Calculated properties

- TiS2 (titanium disulphide) (P6_3mc), two-dimensional structure, 2-layer: HSE06+D3 (remark: doubtful) electron affinity (EA) 5.57 eV
- LiZr3 (I4/mmm), Hf_Li, substituted fraction x = 1/8: r²SCAN substitution energy E_sub -0.79 eV
- NbMo2Pt (P4_2/mmc): AM05 density of states N(E) averaged over approximately E_F ± 0.4 eV 1.128 states/eV per atom
- PdAgO2 (P2/m), (001)-oriented surface, 8.4 Å thick film: r²SCAN mean NN distance 2.034 Å, separation of the film's two opposite outermost atomic planes 7.215 Å, smallest interatomic separation 1.986 Å
- HfZr5N5 (P-1), Sn_Zr (site 3 of 3), substituted fraction x = 1/15: r²SCAN density of states N(E) averaged over approximately E_F ± 0.4 eV 0.367 states/eV per atom
- ordered In0.2Ga0.2Al0.6N (Cm), Zn_Al (site 2 of 3), substituted fraction x = 1/9: LDA calculated largest energy gap near the Fermi level 2.001 eV, calculated E_LUMO − E_HOMO 0.000 eV
- Pd2In2Ga (Cm): SevenNet-l3i5 (machine-learned potential) cell volume per atom 19.8 Å3/atom
- BaSe3 (barium triselenide) (Cmcm): r2SCAN+D3(BJ)-ATM calculated largest energy gap near the Fermi level 0.454 eV, calculated E_LUMO − E_HOMO 0.454 eV; vs lab value: BaSe3 (P-421m): band gap = 1.6 eV (powder, optical absorption edge)
- CrMn2Ga (P4/mmm), (110)-oriented surface, 8.0 Å thick film: vdW-DF2 (remark: doubtful: it includes the strain energy of another functional's geometry) surface energy γ 1.88 J m⁻²
- Ti3Pd4 (R-3), neutral Pd vacancy (14-fold site), 28-atom cell: r2SCAN+SOC density of states N(E) averaged over approximately E_F ± 0.4 eV 0.943 states/eV per atom
- Au6AgSn (P-6m2), neutral H interstitial, 24-atom cell, from the pure elements: r2SCAN+SOC (remark: doubtful: it includes the strain energy of another functional's geometry) E_f 0.87 eV
- BaI2O6 (C2/c), S_O (site 3 of 3), substituted fraction x = 1/24: vdW-DF3-opt2 calculated largest energy gap near the Fermi level 2.865 eV, calculated E_LUMO − E_HOMO 2.865 eV